Calculated properties

Within HSE06, a sheet of cadmium dichloride [No. 166] (2-layer slab) is found to have a computed minimum direct band gap of 5.223 eV. Measurements on bulk CdCl2 (R-3m) find a band gap of 6.4 eV (single crystal, near-normal-incidence reflectance).
Within MACE-MPA-0 (machine-learned potential), ordered Si1.5Ge0.5C [No. 119] is found to have a C44 of 69.63 GPa.
Within PBE, a sheet of 3R-tungsten(IV) sulfide [No. 160] (1L) is found to have a computed minimum direct band gap of 1.837 eV. When bulk WS2 (3R, R3m) is measured, the smallest direct gap is 2.06 eV (77 K, A exciton transition energy, exciton binding not added).
rock-salt zinc monoxide (001) [No. 225] (film 8.5 angstroms in thickness) was studied in PBEsol, where its electron affinity χ equals 4.44 eV. When ZnO (P63mc) is measured, the electron affinity is 4.4 eV.
2H graphite (carbon) was studied in rVV10, where its cell volume per atom equals 8.9 A^3/atom. As measured, it has a volume of 8.82 Å³/atom (diffraction).
Within LDA, a sheet of ordered CrCl1.5Br1.5 [No. 146] (1L) is found to have a largest on-site spin moment of 2.996 Bohr magnetons.
Within vdW-DF-C09, Zr3Se2S4 [No. 2] is found to have a computed band gap of 0.59 eV.
In4B4N4AsP3 [No. 156] was studied in PBEsol, where its ΔH_f equals -0.17 eV per atom.
A neutral F monovacancy in LiF2H [No. 166] (-2% biaxial strain in the (0001) plane of the ordered structure, 32-atom supercell, referenced to the pure elements) was studied in PBE, where its E_form equals 6.32 eV.
TaNbN2 [P-6] was studied in PBEsol, where its DOS within ~0.4 eV of E_F equals 0.131 states/eV per atom.
A neutral Al interstitial in wurtzite AlAs [P63mc] (36-atom cell, Al-rich) was studied in MACE-MPA-0 (machine-learned potential), where its E_form equals 1.69 eV.
chalcostibite copper antimony disulphide (100) (film 15.0 angstroms in thickness) was studied in PBEsol, where its electron affinity χ equals 4.88 eV. In the lab, CuSbS2 (Pnma) shows an electron affinity of 3.43 eV (XPS).
A sheet of hafnium(IV) telluride [No. 164] (1L) was studied in LDA, where its work function φ equals 5.00 eV.
BaSrRh4Ge4 (010) [No. 12] (film 6.3 angstroms in thickness) was studied in PBE, where its work function φ equals 3.58 eV.
Within PBE, TaIrSi2 [No. 31] is found to have a cell volume per atom of 14.5 A^3/atom.
Within PET-MAD-S 1.6 (machine-learned potential), Pb6S5Se [No. 10] is found to have a cell volume per atom of 27.2 A^3/atom.